DFT results

1. ε-InSe in P-6m2, sheet, 2 layers: r2SCAN meta-GGA VBM depth below vacuum 5.92 eV
2. CrF3 (chromium(III) fluoride) in R-3c: DFT (PBEsol) lattice constant a 4.928 Å, lattice parameter c 13.19 Å, density ρ 3.913 g/cm^3, mean distance to the closest neighbouring atom 1.906 Å, minimum atomic pair distance r_min 1.906 Å [experiment: a = 4.98, c = 13.22 Å (trigonal), density = 3.8 g/cm³ (288 to 298 K)]
3. NbAsP in C2/m, Cl_P, site fraction 1/12: DFT (PBEsol) substitution energy 0.67 eV
4. Ti3Co2NiSi3 in Amm2: SevenNet-0 (machine-learned potential) formation energy per atom -0.85 eV atom⁻¹
5. TaNbWC3 in I4mm, W_Ta[0], pure-element reservoirs, 30-atom supercell: DFT-LDA E_form 1.65 eV
6. Al2PAs in R3m, Pb_Al (next to 3 As and 1 P), +0.5% equibiaxial strain in (0001) ∥ cubic {111}, replacing 1 in every 14: PET-OMat-S+D3(BJ) (machine-learned potential) substitution energy 1.92 eV
7. CsRb3K2Br6 in Cmmm: SevenNet-l3i5 (machine-learned potential) formation energy per atom -1.79 eV atom⁻¹
8. (100) GaAl2As3 surface in I-4m2, 8.0 Å thick layer: DFT (PBEsol) calculated smallest direct gap 1.512 eV
9. (11-20) SnSiGe2 surface in R3m, H-terminated 4.2 Å slab: DFT (PBE) film thickness t between the outermost non-hydrogen atom centers 2.171 Å, d_min (non-H atoms only) 2.410 Å
10. BiSb (bismuth antimonide) in R3m, (11-20) face, 6.7 Å thick layer: DFT (PBE) electron affinity χ 4.33 eV
11. TiSnSe2Te2 in Pm: r²SCAN+D3(BJ) formation energy per atom -0.63 eV atom⁻¹
12. calcite lutetium borate in R-3c: DFT (PBE) volume 11.3 Å³/atom [experiment: volume = 11.31 Å³/atom (diffraction)]